Calculated properties

DFT-r2SCAN gives a neutral Si vacancy in PtPdSi (F-43m) (24-atom cell) (remark: doubtful) a density of states within about 0.4 eV of the Fermi level of 0.279 states/eV per atom.
DFT (LDA) predicts that a tetragonal Ca1 Ge2 Mn2(1 0 0) slab (I4/mmm) (7.9 Å thick layer) has a calculated band gap of 0.00 eV.
DFT (LDA) predicts that a rock-salt lead(II) selenide(1 1 0) slab (4.4 Å thick layer) has an ionization energy of 5.06 eV.
MS2 gives As substituting for Se (next to 3 Mo) in NbMoS2Se2 (P3m1) (1 in 8) (remark: doubtful) a density of states within about 0.4 eV of the Fermi level of 0.500 states/eV per atom.
As measured, undoped BiSeI (Pnma) has a band gap of 1.3 eV (experimental value quoted from Springer Materials). DFT (LDA) gives As substituting for Se in BiSeI (Pnma) (12.5% As) a calculated widest gap near the Fermi level of 1.124 eV and a calculated gap between filled and empty levels of 0.000 eV.
MACE-MPA-0+D3(BJ) (machine-learned potential) predicts that a sheet of H5As3O10 (P-1) (2 layers) has a cleavage energy of 0.58 J/m2.
DFT-PBEsol predicts that MoPAs (Cm) has a density of states within about 0.4 eV of the Fermi level of 0.328 states/eV per atom.
DFT (LDA) gives a 2D slab of 1T-SnSSe (layer count 4) (remark: doubtful) an ionization energy of 6.41 eV.